V2Pt in Fmmm, (001) surface, 17.6 Å film by HSE06 -> electronic density of states near the Fermi level (within about 0.2 eV) 0.851 states/eV per atom
WAlO4 in Cmmm, substitutional B on the O site (next to 1 Al and 2 W), 6.25% B substitution by r²SCAN -> electronic density of states near the Fermi level (within about 0.4 eV) 0.129 states/eV per atom
(0001) Mg4Rh2Ag3 surface in P-3m1, 8.4 Å thick by r²SCAN -> electronic density of states near the Fermi level (within about 0.2 eV) 0.349 states/eV per atom
Cs2KNaAu2As2 in Pm by SevenNet-l3i5 (machine-learned potential) -> atomic volume 35 Å^3/atom
CsHg2InSe4 in I222, substitutional Au on the Hg site, site fraction 1/8 by LDA (remark: doubtful: the moment doesn't fit the electron count, so bands are partly filled on this k-mesh) -> net magnetic moment of the simulation cell (spin only) 0.795 Bohr magnetons, highest spin moment of any atom 0.131 Bohr magnetons
Ag4SSe in P4mm, Hg substituting for Ag, 1 in 16 by PBEsol (remark: doubtful: the moment doesn't fit the electron count, so bands are partly filled on this k-mesh) -> calculated E_gap (HOMO-LUMO) 0.000 eV
Nb3Ge2 in P4/mbm, (100) surface, 6.8 Å film by HSE03 -> electronic density of states near the Fermi level (within about 0.2 eV) 0.828 states/eV per atom
3R-gallium selenide by rev-vdW-DF2 -> lattice parameter a 3.792 Å, lattice parameter c 24.01 Å [experiment: a = 3.747, c = 23.91 Å (γ)]
(0 1 0) CdZn2O3 surface in Cc, 5.0 Å thick by HSE06 -> calculated VBM–CBM gap 2.4 eV
LaSnSe in I4/mmm by r²SCAN -> enthalpy of formation -1.5 eV per atom
ordered Mg0.5Zn0.5Se in Cm by r²SCAN -> lattice parameter a 21.45 Å, b lattice parameter 4.099 Å, lattice parameter c 6.684 Å
(0 1 0) Mg3SeTe2 surface in Cc, 13.3 Å thick by r²SCAN -> surface formation energy 0.4 J m⁻²
Ba2RuAlO6 in Fm-3m, neutral Ba vacancy, 30-atom cell by PBEsol (remark: not the ground state; doubtful: the moment doesn't fit the electron count, so bands are partly filled on this k-mesh) -> electronic density of states near the Fermi level (within about 0.4 eV) 0.397 states/eV per atom, spin polarization ratio near the Fermi energy 37.09 %, net magnetic moment of the simulation cell (spin only) 6.369 Bohr magnetons, highest spin moment of any atom 1.145 Bohr magnetons
FePd9Sn2 in P4/mmm, neutral O at an interstitial site, calculated in a cell of 24 atoms by HSE06 -> net magnetic moment of the simulation cell (spin only) 9.425 Bohr magnetons, highest spin moment of any atom 3.882 Bohr magnetons
neptunium trihydride in P-3m1, neutral vacancy on the H sublattice (site 1 of 3), 48-site supercell, μ_H at the H-rich limit by PBEsol (remark: doubtful: the cells may differ in a second way, such as a distortion that only some of them made, so their differences needn't come from the stated change) -> defect formation enthalpy ΔHf 0.4 eV
ordered Cd0.6Hg0.4S in Imm2 by HLE17 -> orientationally averaged effective hole mass (harmonic average) 0.404 m0
CsRbY2Se4 in P-6m2, neutral Rb-on-Cs antisite, 32-atom supercell, elemental reference states by SCAN (remark: doubtful: it includes the strain energy of another functional's geometry) -> defect formation enthalpy ΔHf 0.0 eV
DyCu4In in F-43m, substitutional Lu on the Dy site, site fraction 1/4 by r²SCAN -> electronic density of states near the Fermi level (within about 0.4 eV) 0.631 states/eV per atom, spin polarization ratio near the Fermi energy -61.61 %, net magnetic moment of the simulation cell (spin only) 14.67 Bohr magnetons, highest spin moment of any atom 4.742 Bohr magnetons
sodium trithiocarbonate in C2/c, substitutional Zn on the Na site, site fraction 1/12 by r2SCAN+D3(BJ)-ATM -> ΔE_sub 2.0 eV
Ca2Pd4InSn, (10-10) film, about 8 Å thick, with Mg for the outermost Ca by HSE06 -> calculated VBM–CBM gap 0.0 eV
CuBS2 in I-42d, Hg substituting for Cu, 1 in 8 by r²SCAN -> calculated largest Eg near the Fermi energy 1.538 eV, calculated E_gap (HOMO-LUMO) 0.000 eV [experiment: undoped CuBS2 (I-42d): band gap 3.61 eV (powder, UV-Vis diffuse reflectance)]
Ca2VO4, slab cut parallel to the (010) plane, thickness: approx. 14 Å, indexing: ordered cell, substitution: Sr for outermost Ca by HSE06 -> IP 3.4 eV
Fe5Pt4Pd in P4/mmm, (110) surface, 5.7 Å film by r²SCAN -> surface formation energy 2.2 J m⁻²
(0 1 0) Cu2ZnSiS3Se surface in Cm, 7.4 Å thick by PBEsol -> CBM depth below vacuum 3.9 eV